{"formula": "trigonal IIn3STe", "sg": "P3m1", "xc": "HSE", "calculated VBM–CBM gap [eV]": 0.00}
{"formula": "Nb2H", "sg": "C2/m", "xc": "r2SCAN+SOC", "calculated VBM–CBM gap [eV]": 0.00}
{"formula": "trigonal CaO6PtW", "sg": "P312", "case": "same cell size and shape as SrPtWO6", "xc": "r2SCAN0+SOC", "calculated VBM–CBM gap [eV]": 4.26}
{"formula": "cubic AgGeSb", "sg": "F-43m", "xc": "LDA", "calculated VBM–CBM gap [eV]": 0.00}
{"formula": "trigonal NaRbS2Zn", "sg": "P3m1", "xc": "r2SCAN0", "calculated VBM–CBM gap [eV]": 2.98}
{"formula": "tetragonal O8ScV2Y", "sg": "I-4", "xc": "HSE", "calculated VBM–CBM gap [eV]": 4.06}
{"formula": "Mg2PdO4", "sg": "Cmmm", "xc": "M06-SX", "calculated VBM–CBM gap [eV]": 4.12}
{"formula": "AgCr4NiS8", "sg": "F-43m", "case": "on the lattice of AgCr4NiSe8", "xc": "OFR2", "calculated VBM–CBM gap [eV]": 0.00}
{"formula": "AuSbS2", "sg": "Pnma", "xc": "rVV10", "calculated VBM–CBM gap [eV]": 0.60}
{"formula": "tetragonal copper zinc silicon selenide (Cu2ZnSiSe4)", "sg": "I-42m", "xc": "HSE", "calculated VBM–CBM gap [eV]": 1.57, "measured": "Cu2ZnSiSe4 (Pmn21): band gap 2.35 eV (roughly, a direct gap, at room temperature, by electrolyte electroreflectance, on a single crystal)"}
{"formula": "tetragonal Fe4HfSi3", "sg": "P4/mmm", "xc": "LDA (VWN)", "calculated VBM–CBM gap [eV]": 0.00}
{"formula": "stannite-type copper cadmium tin sulphide", "case": "under an applied pressure of 3 GPa", "xc": "HSE", "calculated VBM–CBM gap [eV]": 1.26, "measured": "Cu2CdSnS4 (tetragonal, I-42m) at ambient pressure: band gap 1.4 eV"}
{"formula": "tetragonal Ag2CuSiTe4", "sg": "I-42m", "case": "uniaxial [001] strain of +1%", "xc": "GGA-PBEsol", "calculated VBM–CBM gap [eV]": 0.00}
{"formula": "rhombohedral silver tantalate (AgTaO3)", "sg": "R-3c", "xc": "HSE", "calculated VBM–CBM gap [eV]": 2.95}
{"formula": "wurtzite boron monophosphide", "case": "ε_biax = -3% in the (0001) plane, all other strains zero", "xc": "HSE", "calculated VBM–CBM gap [eV]": 1.34, "measured": "unstrained BP (F-43m): band gap 2.0 eV (300 K)"}
{"formula": "tetragonal Br5Cs2HfI", "sg": "I4mm", "case": "uniaxial [110] strain of +1%", "xc": "r2SCANh", "calculated VBM–CBM gap [eV]": 3.76}